Computed values

| compound | symmetry | case | method | remark | calculated energy band gap [eV] | lab value |
|---|---|---|---|---|---|---|
| Mo₂AsS₂ | P2₁/m, no. 11 | (010) surface, 7.9 Å slab | r2SCAN+rVV10 | - | 0.00 | - |
| InGa₄As₄Sb | Imm2, no. 44 | - | r2SCAN | - | 0.30 | - |
| Mg₄ZnIn₅ | P4/mmm, no. 123 | - | LDA | - | 0.00 | - |
| SrPdAl₃ | I4mm, no. 107 | (100) surface, 6.5 Å slab | r2SCAN | - | 0.00 | - |
| IrNi₃Se₈ | P3̄m1, no. 164 | 2D slab, 2L | rVV10 | - | 0.00 | - |
| NiSe | - | (110)-cut slab, thickness t ≈ 9 Å | HSE06 | - | 0.00 | - |
| CoPtAl₂ | P4/mmm, no. 123 | - | HSE06 | - | 0.00 | - |
| NbIr | - | (101)-cut slab, ≈9 Å thick, Nb → Mn substitution at the outermost Nb sites | HISS | - | 0.00 | - |
| RbMgAgTe₂ | I4̄m2, no. 119 | - | PBEsol | - | 1.47 | - |
| ScPt₂Si | Cmcm, no. 63 | (010) surface, 14.6 Å slab | r2SCAN-L | - | 0.00 | - |
| Cs2NaFeCl6 double perovskite | Fm-3m | (110) surface, 10.9 Å film | HSE06 | - | 2.67 | Cs2NaFeCl6 (Fm-3m): optical gap = 2.1 eV (roughly, at room temperature, by optical absorption and photoluminescence, on a single crystal) |
| NiAg₂Ir₄ | Cm, no. 8 | - | HSE06 | - | 0.00 | - |
| YTaN₂O | Pmc2₁, no. 26 | (010) surface, 10.9 Å slab | HSE06 | - | 3.00 | bulk YTaN2O (alloy, Pnma): band gap = 2.1 eV (diffuse reflectance) |
| Ca₄SiGeO₈ | Cmmm, no. 65 | - | PBEsol | doubtful: two programs disagree under PBEsol | 3.92 | - |
| Ta₅Cr | Cmmm, no. 65 | (010) surface, 13.6 Å slab | PBEsol | - | 0.00 | - |
| PdV₂Te₆ | C2/m, no. 12 | 2D slab, 1-layer slab | PBEsol+DMFT | - | 0.00 | - |